Calculated properties

Calculations on LiBa2CuAs2 [P-6m2] with DFT (LDA) yield a computed minimum vertical band gap of 0.245 eV. Calculations on GeSb2S4 [R-3m] (-3% biaxial strain in the (0001) plane) with r2SCAN+rVV10 yield a volume of 22 Å³/atom. Calculations on AgHg2AlSe4 [I-42m] with DFT-r2SCAN yield a unit cell dimension a of 6.093 Å, a c-axis length of 11.64 Å, a ρ of 6.548 g/cc and a mean nearest-neighbour (NN) spacing of 2.504 Å. Calculations on BaCu2S2 [I4_1/amd] with mBEEF yield a volume of 26 Å³/atom. Experimentally, BaCu2S2 (Pnma) has a volume of 19.67 Å³/atom (diffraction). Calculations on C5N4 [R3c] (at 1 GPa) with PBEsol+D3(BJ) yield a volume of 12 Å³/atom. Calculations on CdCrF6 [R-3] with DFT-r2SCAN yield a volume of 13 Å³/atom. In the lab, it shows a volume of 13.42 Å³/atom (diffraction). Calculations on BaNi3 [R-3m] (+2% uniaxial strain along [0001]) with r2SCAN+rVV10 yield a volume of 19 Å³/atom. With DFT-PBEsol, we obtain for NbRu [Cmmm] a N(E) within ~0.4 eV of EF of 0.959 states/eV per atom and a maximum phonon frequency at Γ (simulation cell) of 240.1 1/cm. Calculations on Al4PAs3 [Amm2] (at 6 GPa) with DFT-HSE06 yield a computed energy gap of 1.8 eV. With DFT-HSE06, we obtain for CaPbHf2O6 [Imm2] (+2% biaxial strain in the (100) plane) a computed energy gap of 4.4 eV. With DFT (LDA), we obtain for Cd2PbZnSTe3 [Amm2] a volume of 28 Å³/atom. Calculations on ZnCd2Se3 [Cc] with DFT (LDA) yield a ΔEf of -0.6 eV/atom.